Calculated properties

With evGW0@PBEsol, we obtain for Al1 B1 Cu2 Se4 (space group I-4, tetragonal) (-1.5% uniaxial strain along [001]) a calculated bandgap of 2.35 eV.
Calculations on ordered InP0.4As0.6 (space group I-4m2, tetragonal) (on the lattice of In5P2Sb3) with r2SCAN+D3(BJ)-ATM yield a calculated bandgap of 0.00 eV. Measurements on InP0.4As0.6 (alloy, F-43m) find a band gap of 0.79 eV (film, 77 K, photoluminescence).
With PBEsol+D3, we obtain for Ba3 Ge1 O5 (space group P-43m, cubic) a calculated bandgap of 2.33 eV.
With TPSSh, we obtain for Ag1 Pd1 Pt1 S3 (space group C2/m, monoclinic) a calculated bandgap of 0.90 eV.
With HSE06, we obtain for Cu4 Y1 Zn2 (space group I4/mmm, tetragonal) (+1.5% biaxial strain in the (001) plane) a calculated bandgap of 0.00 eV.
Calculations on 2H-SiC (space group P63mc) with DD-RSH-CAM yield a calculated bandgap of 3.50 eV. Measurements on it find a band gap of 3.2 eV (2H).
With LDA, we obtain for B2 Na2 O6 Zr1 (space group R-3m, rhombohedral) a calculated bandgap of 3.24 eV.
With HSE06, we obtain for ordered Hf1.5Zr0.25Ti0.25Rh (space group I4mm, tetragonal) a calculated bandgap of 0.00 eV.
Calculations on C1 Ge3 Si6 (space group Cm, monoclinic) (-1.5% uniaxial strain along [001]) with r²SCAN yield a calculated bandgap of 0.17 eV.
With HSE06, we obtain for SiGe5 (space group Imm2) a calculated bandgap of 0.96 eV.
With HSE06, we obtain for Al1 Cu1 Zr2 (space group Pmmm, orthorhombic) a calculated bandgap of 0.00 eV.
With HSE06, we obtain for Ba3 Hf1 O9 Zr2 (space group P-3m1, trigonal) (+1.12% shear strain between [0001] and [11-20]) a calculated bandgap of 4.81 eV.
With HSE06, we obtain for Cd1 Sb1 Sc1 Te1 (space group R3m, rhombohedral) a calculated bandgap of 2.23 eV.
Calculations on scheelite calcium tungsten oxide (+3.38% shear strain between [110] and [001]) with HSE06 yield a calculated bandgap of 5.82 eV.
With HSE03+SOC, we obtain for Ti2WIn (space group P4/mmm) a calculated bandgap of 0.00 eV.
With evGW@r2SCAN, we obtain for Al1 B1 N2 (space group Pc, monoclinic) a calculated bandgap of 4.54 eV.